According to MACE-MPA-0 (machine-learned potential), sodium lithium tantalum oxide (NaLiTa$_{2}$O$_{6}$) (space group No. 155) has a volume of 11.6 Å³/atom.
According to PET-OMAD-S (machine-learned potential), CdHgSSe (space group No. 156) has a volume of 26.7 Å³/atom.
At the MACE-MPA-0 (machine-learned potential) level, TaWN2 (space group P4/mmm) shows a volume of 10.7 Å³/atom.
According to PET-OMat-S (machine-learned potential), cobalt platinum nickel silicide (Co$_{2}$PtNiSi$_{4}$) (space group No. 6) (-0.5% (001) biaxial strain) has a volume of 12.7 Å³/atom.
According to r²SCAN, TaNb2W4Al (space group P4/mmm) has a volume of 16.6 Å³/atom.
According to GGA-PBEsol, actinium silicide (Ac$_{3}$Si) (space group No. 194) has a volume of 32.5 Å³/atom.
According to GGA-PBE, ordered Ge$_{0.5}$Sn$_{2.5}$N$_{4}$ (space group No. 82) has a volume of 14.7 Å³/atom.
In the lab, Y2Mn2O7 (Fd-3m) shows a volume of 11.06 Å³/atom (298 K, diffraction). According to GGA-PBEsol, yttrium manganese oxide (Y$_{2}$Mn$_{2}$O$_{7}$) (space group No. 227) (AFM, alternating (001) planes) has a volume of 10.9 Å³/atom.